## Ga2AlB2N5 in Imm2, no. 44, shear strain of +1.8% between the [010] and [001] directions
r2SCAN results
remark: doubtful: two programs disagree under PBEsol
conduction-band effective mass: 0.44 m₀

## Cd6SSeTe4 in P3m1, no. 156
Stillinger-Weber (force field) results
volume: 31 Å3/atom

## niobium diselenide (NbSe2) in P63/mmc, no. 194, (0001) in-plane biaxial strain of -1%
r²SCAN+D3(BJ) results
volume: 21 Å3/atom
experiment: unstrained NbSe2 (P-6m2): volume = 22.24 Å³/atom (diffraction)

## GeHBr3 in P63, no. 173
rVV10 results
softest optical mode frequency at q = 0 (negative if unstable): 32.85 cm-1

## C28H30O2S2 in P-1, no. 2, pressure: 4 GPa
r²SCAN+D3(BJ) results
softest optical mode frequency at q = 0 (negative if unstable): 54.93 cm-1

## SnZrS3Te in P3m1, no. 156
LAK results
remark: doubtful: it includes the strain energy of another functional's geometry
heat of formation: -1.0 eV per atom

## MoCu3 in Pmmn, no. 59
MACE-MPA-0 (machine-learned potential) results
volume: 13 Å3/atom

## AgCd2AlSe4 in Cm, no. 8, +3% [100] uniaxial strain
MN12-SX results
calculated bandgap: 1.1 eV

## MgB2GeO6 in R-3
r2SCAN results
median energy of optical excitations: 12.79 eV

## Sn4S3Se in Amm2, no. 38
rev-vdW-DF2 results
heat of formation: -0.6 eV per atom

## In2B2Al3Sb7 in R3m
PET-OMat-S (machine-learned potential) results
Voigt–Reuss–Hill shear modulus: 22.76 GPa
E_VRH: 59.27 GPa
elastic stiffness c11: 79.55 GPa
elastic stiffness c12: 32.22 GPa
elastic stiffness c13: 30.30 GPa
elastic stiffness c33: 108.3 GPa

## PbSn2MgS4 in P2/m
r2SCAN results
average Mg-site bond length (6 nearest neighbors): 2.741 Å

## NbSeS in P-3m1, P-3m1 order with 25% unlike pairs
HSE06+D3(BJ) results
DOS near E_F (about ±0.4 eV): 0.442 states/eV per atom

## In3Al2Ga2N2As5 in Cm
HSE06 results
calculated bandgap: 0.3 eV

## Ta2S5 in C2/c, no. 15
MACE-MPA-0 (machine-learned potential) results
softest optical mode frequency at q = 0 (negative if unstable): 57.64 cm-1

## CsNa2VSe4 in I-42m, no. 121
N12-SX results
calculated bandgap: 2.1 eV

## Nb6C in P-31m, no. 162
MS-PBEl results
volume: 17 Å3/atom

## half-Heusler YNiBi in F-43m
HSEsol results
calculated direct gap E_g,dir: 1.154 eV

## Hf2VGe2 in P4/mbm, no. 127
PBEsol results
bulk modulus B: 158 GPa

## Ni3Sn-type Ti3In, (0001) biaxial strain, ε_∥ = +1%, ε_⊥ = 0
LDA results
DOS near E_F (about ±0.2 eV): 1.065 states/eV per atom

## Hf2SnS4Te2 in P3m1, -1.6% biaxial strain in the (0001) plane
r²SCAN+D3(BJ) results
lattice parameter along the a axis: 3.688 Å
length of lattice vector c: 18.90 Å
ρ_calc: 6.409 g/cm³
mean nearest-neighbour distance: 2.620 Å
shortest bond length from S to its first coordination sphere: 2.511 Å
largest S–ligand distance in the first coordination shell: 2.583 Å

## ScLuO3 in R-3c, no. 167
LDA results
remark: doubtful: it includes the strain energy of another functional's geometry
heat of formation: -3.6 eV per atom

## C15 LaOs2 in Fd-3m
PBEsol results
DOS near E_F (about ±0.2 eV): 1.286 states/eV per atom
elastic stiffness c11: 191.2 GPa
elastic stiffness c12: 203.5 GPa
elastic stiffness c44: 11.06 GPa

## Sr2LaFe3O9 in P-3m1, no. 164, (0001) in-plane biaxial strain of -1%
HSE06 results
magnetic moment: 0.9 μ_B/atom

## SrMg2P2O8 in P-3, no. 147
r2SCAN results
heat of formation: -3.0 eV per atom

## CZGS (Cu2ZnGeS4) in Ama2, no. 40, (100) in-plane biaxial strain of -1.5%
r2SCAN results
lattice parameter along the a axis: 7.845 Å
cell length b: 7.364 Å
length of lattice vector c: 10.31 Å
ρ_calc: 4.387 g/cm³
mean nearest-neighbour distance: 2.253 Å
shortest bond length from S to its first coordination sphere: 2.223 Å
experiment: unstrained Cu2ZnGeS4 (orthorhombic wurtz-stannite, Pmn21): density = 4.35 g/cm³ (calculated from X-ray cell)

## Sb3InTe6 in R-3m, no. 166, R-3m site ordering, fraction of unlike pairs = 17%
r²SCAN+D3(BJ) results
heat of formation: -0.2 eV per atom

## Sr10N4SeS3 in P1
PBEsol results
conduction-band effective mass: 0.27 m₀

## Ti3V2C3N2 in I4/mmm, no. 139
MACE-MPA-0 (machine-learned potential) results
softest optical mode frequency at q = 0 (negative if unstable): 143.3 cm-1

## Ruddlesden–Popper Sr3V2O7 in I4/mmm, +2.4% uniaxial strain along [100]
CHGNet 0.3.0 (machine-learned potential) results
volume: 13 Å3/atom

## Sr2Li2STeF2 in P4mm, no. 99
LDA results
calculated bandgap: 2.2 eV

## PtAl4Sn in P4/mmm
PBEsol results
heat of formation: -0.4 eV per atom